Simulation summary

Compound  Space group  Case  lab value  Functional  Remark  Result
costibite (cobalt antimony sulfide)  -  -  volume = 17.15 Å³/atom (diffraction)  PET-OMat-S (machine-learned potential)  -  volume 17 Å³ per atom
Pb2SSe (110)  P4mm  slab thickness = 18.4 Å  -  PET-OMAD-S (machine-learned potential)  -  surface energy 0.2 J/m²
Al2In2BP5  Cm  -  -  DFT (r2SCAN)  doubtful: the cell and its end members may not have kept one structure  energy of mixing from In4BP5 and Al4BP5 in the Cm structure 7.128 meV/atom
Ta3Al5  Pmmm  neutral vacant Al site (Va_Al) (site 3 of 4), 32-atom supercell  -  DFT-PBEsol  -  density of states within about 0.4 eV of the Fermi level 0.498 states/eV per atom
TaVC2 (110)  P4/mmm  slab thickness = 8.6 Å  -  WC  -  density of states within about 0.2 eV of the Fermi level 0.512 states/eV per atom
zirconium trialuminide  C2/m  neutral vacant Zr site (Va_Zr), Al-rich limit, 32-atom supercell  -  DFT (LDA)  doubtful: it includes the strain energy of another functional's geometry  formation energy 1.1 eV
2H-WSSe  P63mc  atomically thin sheet, 3-layer slab  -  DFT (LDA)  doubtful  electron affinity 3.6 eV
anti-CdCl2-type caesium oxide (11-20)  -  slab thickness = 4.1 Å  -  DFT-PBEsol  -  ionization energy 2.1 eV
Ga2AlN3  R3  substitutional S on the N site (S_N) (site 3 of 4), with 16.7% sulfur  -  DFT-PBE  doubtful  lattice constant a 5.739 Å
K8Ag2Au2BiSb3  Cm  -  -  revPBE  doubtful: it includes the strain energy of another functional's geometry  energy of mixing from K4AgAuSb2 and K4AgAuBi2 in the C2/m structure 0.575 meV/atom
In2SeS  P-3m1  atomically thin sheet, number of layers: 1  -  PBE0  doubtful  electron affinity 3.8 eV
Al2Cu  P-3m1  -  -  DFT (r2SCAN)  -  density of states within about 0.4 eV of the Fermi level 0.243 states/eV per atom